{"formula": "orthorhombic Sc3WRe5", "sg": "No. 74", "xc": "r2SCAN", "energy of formation [eV per atom]": -0.3}
{"formula": "orthorhombic Be2GeSiN4", "sg": "No. 31", "xc": "r2SCAN", "density [g/cm³]": 4.14, "energy above competing phases [meV/atom]": 1, "cohesive energy [eV/atom]": 5.48}
{"formula": "orthorhombic Bi3TiF13", "sg": "No. 63", "xc": "r2SCAN", "net moment [μB per atom]": 0.0}
{"formula": "rhombohedral LiTaWO6", "sg": "No. 146", "xc": "DD-r2SCANH with spin-orbit coupling", "excess of the least direct gap over the band gap by DD-r2SCANH [eV]": 0.02}
{"formula": "LiRhZnSi", "sg": "F-43m", "xc": "r2SCAN", "net moment [μB per atom]": 0.0}
{"formula": "orthorhombic Hf2TaO2N", "sg": "No. 38", "case": "(111) surface", "xc": "r2SCAN", "surface energy [J/m²]": 2.0}
{"formula": "LiB32P32", "sg": "P-43m", "xc": "r2SCAN+rVV10", "density [g/cm³]": 2.98, "energy above competing phases [meV/atom]": 41, "cohesive energy [eV/atom]": 5.33, "states at Fermi level [per eV per atom]": 0.08}
{"formula": "cubic Ca2Nb2O7", "sg": "No. 227", "case": "(211) surface", "xc": "r2SCAN", "surface energy [J/m²]": 1.3}
{"formula": "monoclinic CsSc5Hf2S12", "sg": "No. 12", "xc": "r2SCAN+rVV10", "calculated least direct gap [eV]": 2.16}
{"formula": "orthorhombic Mg5P2ON6", "sg": "No. 36", "xc": "r2SCAN+rVV10", "energy of formation [eV per atom]": -1.4}
{"formula": "cubic WS3", "sg": "No. 204", "xc": "r2SCAN", "density [g/cm³]": 6.08, "energy above competing phases [meV/atom]": 315, "cohesive energy [eV/atom]": 4.56, "states at Fermi level [per eV per atom]": 0.06}
{"formula": "Sr2CdIrO6", "sg": "P21/c", "xc": "HSE06", "calculated band gap [eV]": 2.0}
{"formula": "monoclinic Cu2Al2Te3Se", "sg": "No. 5", "xc": "r2SCAN+rVV10", "binding energy of a hydrogen-like donor [meV]": 26.1, "orbital radius of a hydrogen-like donor [Å]": 27.8, "static permittivity that screens a point charge": 9.9}
{"formula": "Zr2Si2SbTe", "sg": "P4mm", "xc": "r2SCAN", "shear modulus [GPa]": 70, "Young's modulus [GPa]": 171}
{"formula": "rhombohedral Ca3GeSe3S", "sg": "No. 160", "xc": "r2SCAN+rVV10", "calculated least direct gap [eV]": 1.03}
{"formula": "orthorhombic Cs2Sr3Ti4O11(OH)2", "sg": "No. 42", "case": "(100) surface", "xc": "r2SCAN+rVV10", "ionization potential [eV]": 2.8}
{"formula": "Sr3LaAl8Th4O24", "sg": "R32", "case": "(11-23) surface", "xc": "r2SCAN+U", "surface energy [J/m²]": 1.3}
{"formula": "monoclinic Cu4Mg4NiO9", "sg": "No. 12", "xc": "HSE06", "energy of formation [eV per atom]": -1.7}
{"formula": "monoclinic InSbO2F4", "sg": "No. 14", "xc": "r2SCAN+rVV10", "volume [Å³ per atom]": 13}
{"formula": "Al5O8", "sg": "P63mc", "xc": "r2SCAN", "remark": "with most of the surface rearranged", "elongation of the equilibrium shape": 1, "flatness of the equilibrium shape": 1.05, "share of the equilibrium shape on its main form of face [%]": 45, "mean surface energy of the equilibrium shape [J/m²]": 1.24, "formation energy of a 5 nm particle [eV per atom]": -2.983, "sphericity of the equilibrium shape": 0.96}
{"formula": "rhombohedral YCu5S4", "sg": "No. 160", "xc": "r2SCAN", "density [g/cm³]": 5.41, "cohesive energy [eV/atom]": 4.27}
{"formula": "rhombohedral Ba2Sr2Ga2TiTeO12", "sg": "No. 166", "xc": "r2SCAN", "volume [Å³ per atom]": 13}
{"formula": "tetragonal KAg2VO4", "sg": "No. 122", "xc": "r2SCAN+rVV10", "calculated least direct gap [eV]": 1.80}
{"formula": "tetragonal Mg3HgBe4F16", "sg": "No. 81", "xc": "a hybrid's calculation of manganese's light (HSE06 ΔSCF on r2SCAN+U's structure, scaled to measurement)", "energy of Mn²⁺'s emission [eV]": 2.54}
{"formula": "orthorhombic Y2AsN", "sg": "No. 62", "xc": "r2SCAN", "bulk modulus [GPa]": 75}
{"formula": "monoclinic Zr4GaSi3", "sg": "No. 8", "xc": "r2SCAN", "volume [Å³ per atom]": 18}
{"formula": "La3GdW6O24", "sg": "P1", "xc": "HSE06", "calculated least direct gap [eV]": 5.40}
{"formula": "orthorhombic MgInSbTe", "sg": "No. 31", "case": "neutral Te vacancy (VTe), Te-rich", "xc": "r2SCAN+rVV10", "defect formation energy [eV]": 3.4}
{"formula": "tetragonal Sb2SiSe4", "sg": "No. 84", "xc": "r2SCAN+rVV10", "volume [Å³ per atom]": 36}
{"formula": "Cu2NiSi", "sg": "P4/nmm", "xc": "r2SCAN", "volume [Å³ per atom]": 11}
{"formula": "rhombohedral Ba5MgSc2Mo2O15", "sg": "No. 166", "xc": "HSE06", "calculated least direct gap [eV]": 3.43, "density [g/cm³]": 6.02, "energy above competing phases [meV/atom]": 2}
{"formula": "As4S4", "sg": "C2/c", "xc": "evGW0 from r2SCAN", "least direct gap by evGW0 [eV]": 3.25}